RaOs4Sb12 (Im-3); DFT-PBEsol; full-QHA α_V/3 at room temperature (PBEsol): 8.4 ×10⁻⁶ K⁻¹; magnitude ratio of negative to positive mode contributions to the CTE at room temperature (PBEsol): 1 %
Ga2Mn2O7 (Fd-3m, no. 227); r2SCAN+U, averaged at 300 K; ⟨m_h*⟩: 1.63 m_e
HfSbSc (P4/nmm, no. 129); DFT-r2SCAN; enthalpy of formation: -0.76 eV atom⁻¹
AsClGa2Se (Pmn2_1, no. 31); rev-vdW-DF2; enthalpy of formation: -0.66 eV atom⁻¹
AgLa2NiSn2 (P3m1, no. 156); DFT-r2SCAN; enthalpy of formation: -0.63 eV atom⁻¹
CaCu4Zn (P-6m2, no. 187); DFT-r2SCAN; enthalpy of formation: -0.15 eV atom⁻¹
As3In5S3 (Pmm2, no. 25); r2SCAN with spin-orbit coupling; r2SCAN-calculated Rashba SOC parameter α of the VB edge: 0.22 eV Å; valley splitting Δ_v of the valence band edge at the r²SCAN level: 0.000 meV
β-SnF2 (P212121); r2SCAN+rVV10; enthalpy of formation: -2.43 eV atom⁻¹; vs measured: SnF2 (C2/c): formation enthalpy = -672.1 kJ/mol (at 298 K, by solution calorimetry)
Na18PdO8 (P-31m); DFT-r2SCAN; crystal density: 2.66 g cm⁻³; cohesive energy of the solid: 2.86 eV atom⁻¹
AgCl2Li (P4/mmm, no. 123); r2SCAN+rVV10; minimum optical vibrational frequency: 46 cm-1; wavenumber of the lowest infrared-active vibration: 46 cm-1; wavenumber span over which the real part of the dielectric function ε_1 is negative, within 30 to 330 cm⁻¹: 112 cm-1
ThAs (Fm-3m); isotropic Eliashberg theory in PBEsol; isotropic Eliashberg T_c: 0.0 K
Pt4Hg2Si (P4/mmm); DFT-r2SCAN; enthalpy of formation: -0.31 eV atom⁻¹
Ca3O4Tl8 (P-3m1, no. 164); DFT-r2SCAN; magnetic moment: 0.00 Bohr magnetons per atom
F6InLuRb2 (R-3, no. 148); DFT-HSE06; theoretical smallest direct band-gap energy E_g,dir: 4.67 eV
InSn8 (Ima2), no spin; r2SCAN+rVV10; enthalpy of formation: 0.08 eV atom⁻¹
B11HIr2Os6 (R3m, no. 160); a learned potential, on a structure that the potential relaxed and DFT didn't; mean atomic volume of the structure optimised with a machine-learned potential and not with DFT: 9.45 Å³ per atom; formation energy from a machine-learning potential on its own relaxed structure without DFT relaxation: -0.149 eV atom⁻¹; machine-learned force field energy above the hull of competing phases (MLFF-optimised geometry, not optimised by DFT): 34 meV atom⁻¹